DFT results

Ti2PtIn (space group #123); r²SCAN (remark: metallic, and in good metals electrons carry most of the heat); bulk modulus divided by modulus of rigidity: 2.62; speed of sound (longitudinal): 4.76 km s⁻¹; shear-wave speed cs: 2.40 km s⁻¹; Debye velocity: 2.69 km s⁻¹; Debye temperature θD: 310 K; κ_min: 0.80 W m-1 K-1
ordered Sr0.5Ca1.5Ni (space group #12); r2SCAN+rVV10; formation energy: 0.0 eV per atom
TiV3Se8 (space group #166); r2SCAN+rVV10; mean Ti Bader volume: 9.3 Å3; mean V Bader volume: 9.8 Å3; mean Se Bader volume: 27.2 Å3
ScMnC (space group C2/m); r²SCAN; electronic density of states at the Fermi level N(EF): 0.44 per eV per atom
CaTiPd2 (space group P4/mmm); r²SCAN; avg. Bader charge (Ca): 1.31 e; avg. Bader charge (Ti): 1.50 e; avg. Bader charge (Pd): -1.40 e
CaIn2Bi (space group #119); r2SCAN+rVV10; ε′(633 nm): -21; imaginary part of the relative permittivity at 633 nm: 23
RbU(BO3)2 (space group #148); r2SCAN+U; electron eff. mass (ab plane): 1.6 m_0; effective electron mass in the c direction: 9.1 m_0
SnVF2 (space group #12), 119Sn Mössbauer spectrum; r2SCAN+rVV10; chemical isomer shift of tin relative to SnO2 or CaSnO3: 2.92 mm/s; electric quadrupole splitting at the tin nucleus: -0.55 mm/s; Sn-site Vzz: 6.56 ×10²¹ V/m²; tin electric field gradient (EFG) asymmetry parameter: 0.25
CoSc7Br12 (space group #148); HSE06; theoretical electronic band gap: 0.7 eV
RbNa2PtF8 (space group #10); r²SCAN; m*_DOS (electrons): 15 m_0; NC (300 K): 1.5e+21 per cm³; separation between the lowest conduction band and the next one of the same spin: 2.58 eV; effective mass of holes: 9.4 m_0; density of states effective mass of holes: 9.8 m_0; valence-band effective DOS at 300 K: 7.7e+20 per cm³
Mn5Si3-type pentamolybdenum trisilicide; r²SCAN; formation energy: -0.3 eV per atom [lab value: Mo5Si3 (I4/mcm): formation enthalpy = -305.6 kJ/mol, or -0.3959 eV/atom (298 K, direct synthesis calorimetry)]
FeIr2Al4 (space group R-3m); r²SCAN; unscreened free-carrier plasma energy ħω_p: 4.63 eV; minimum unscreened ħω_p over polarizations: 2.33 eV; lowest plasmon energy ħω_pl: 20.24 eV; Q_LSP (−ε′/ε″) at 633 nm: 0.42; solar-weighted absorptance of an optically thick sample: 40 %; visible transmittance T_vis at a film thickness of 10 nm: 31 %
Tl2CuPu3O12 (space group C2/m); r²SCAN; mh* (∥ a): 0.95 m_0; hole effective mass along the b axis: 2.7 m_0
Tl3BiF6 (space group #12); r²SCAN; theoretical minimum direct energy gap: 3.74 eV; theoretical band-gap energy (incl. SOC): 2.91 eV
SrAu2SnGe (space group #129); r²SCAN; number of electrons in occupied 4s states per Ge atom: 1.7; DOS-weighted average of E − EF over occupied Ge 4s states: -8.74 eV; number of electrons in occupied 4p states per Ge atom: 3.4; DOS-weighted average of E − EF over occupied Ge 4p states: -3.18 eV
Y8CSe4S3 (space group #166); r²SCAN; C11: 164 GPa; C12: 44.2 GPa; C13: 61.1 GPa; C33: 149 GPa; C44: 71.2 GPa; C14: -22.5 GPa
Zr2V3Si4 (space group #14); r²SCAN; unscreened free-carrier plasma energy ħω_p: 2.79 eV; minimum unscreened ħω_p over polarizations: 2.60 eV; lowest plasmon energy ħω_pl: 19.16 eV; solar-weighted absorptance of an optically thick sample: 46 %; visible transmittance T_vis at a film thickness of 10 nm: 27 %; hyperbolic spectral bandwidth Δ(ħω): 0.00 eV
BaCaGe (space group Pnma); r2SCAN shifted to the HSE06 gap; na(589 nm): 4.27; RI at 589 nm (along b): 3.51; refractive index nc at 589 nm: 3.90
NbMn2Pd8 (space group #12); r²SCAN; net spin moment: 0.0 μ_B/atom
C22H12Cl2N2O (space group #2); r2SCAN+rVV10; mean C Bader volume: 10.4 Å3; mean H Bader volume: 6.2 Å3; mean O Bader volume: 17.8 Å3; mean N Bader volume: 16.7 Å3; mean Cl Bader volume: 30.8 Å3
Fe2CoRh (space group #123); r²SCAN; ε2 at 3 eV excluding the intraband (Drude) term: 24; ε2 at 5 eV excluding the intraband (Drude) term: 5.8
BaAgAsSe3 (space group #12); r2SCAN+rVV10 shifted to the HSE06 gap; theoretical offset of the absorption onset above the band gap: 0.52 eV; absorption threshold for vertical transitions at α = 10 μm⁻¹: 2.50 eV; direct absorption coefficient at 589 nm: 5.0 per μm; limiting efficiency of a 0.5-micrometre-thick solar cell based on the direct absorption spectrum: 20.0 %
Ir3Te8 (space group R-3); r2SCAN+rVV10; optical reflectivity R at 450 nm: 48 %; optical reflectivity R at 550 nm: 46 %; optical reflectivity R at 633 nm: 47 %; optical reflectivity R at 650 nm: 47 %
Li7In2 (space group #164); r²SCAN; hyperbolic spectral bandwidth Δ(ħω): 0.00 eV; average imaginary part of the interband relative permittivity (800–2500 nm): 21